We ran SG4 on CuAgSi4As6 (Cm) and found that its volume is 21 Å3/atom.

We ran rVV10 on C6H8Cl2N2Ni (P2/c) and found that its volume is 11 Å3/atom.

In experiments on unstrained InTaO4 (P2/c), the volume is 11.98 Å³/atom (diffraction). When wolframite InTaO4 (P2/c) (-2% biaxial strain in the (010) plane) is calculated with DFT-r2SCAN, the volume is 12 Å3/atom.

When potassium tellurate (I4/mmm) is calculated with SevenNet-0 (machine-learned potential) (remark: without LO-TO splitting), the highest phonon wavenumber at q = 0 (without LO–TO splitting) is 668 cm^-1.

When the Sr-Pt-Cu compound Sr2PtCu (P6_3/mmc) is calculated with DFT (LDA), the near-Fermi-level density of states (DOS, window half-width ≈ 0.2 eV) is 0.677 states/eV per atom.

We ran DFT-PBEsol on the Ag-Cu compound Ag8Cu (P-3m1) and found that its volume is 16 Å3/atom.

When the Mg-Co-Ir-Sn compound MgCoIrSn (F-43m) is calculated with DFT-PBEsol, the wavenumber of the lowest-lying optical phonon at the Brillouin zone centre (negative if imaginary) is 152.4 cm^-1.

When the potassium palladium cobalt sulfide K2Pd2CoS4 (Fmmm) (spins alternating (001) planes) is calculated with DFT-r2SCAN, the net magnetization is 0.0 μB/atom.

When CuAs2O6 (P-1) is calculated with SevenNet-l3i5 (machine-learned potential), the wavenumber of the lowest-lying optical phonon at the Brillouin zone centre (negative if imaginary) is 111.9 cm^-1.

When Sr4Zr3O10 (I4/mmm) (+1% uniaxial strain along [110]) is calculated with DFT-HSE06, the calculated minimum direct energy gap is 5.073 eV.

When the calcium tin bismuth oxide Ca2SnBiO6 (R3) is calculated with MACE-MPA-0 (machine-learned potential), the volume is 14 Å3/atom.

When MgYRh2Ge2 (P-3m1) is calculated with DFT-HSE06, the wavenumber of the lowest-lying optical phonon at the Brillouin zone centre (negative if imaginary) is 117.0 cm^-1.

We ran PET-OMat-S (machine-learned potential) on Al5NAs3Sb (Cm) (remark: without LO-TO splitting) and found that its highest phonon wavenumber at q = 0 (without LO–TO splitting) is 693 cm^-1.

When the Ti-Ir compound Ti4Ir3 (R-3) is calculated with PET-OMat-S (machine-learned potential), the wavenumber of the lowest-lying optical phonon at the Brillouin zone centre (negative if imaginary) is 75.32 cm^-1.

In experiments on unstrained SiO2 (C2/c), the volume is 12.67 Å³/atom (298 K, diffraction). When moganite (silica) (-1.6% biaxial strain in the (010) plane) is calculated with BKS (force field), the volume is 12 Å3/atom.

We ran DFT-PBEsol on Pb3GeTeSSe2 (C2/m) and found that its volume is 27 Å3/atom.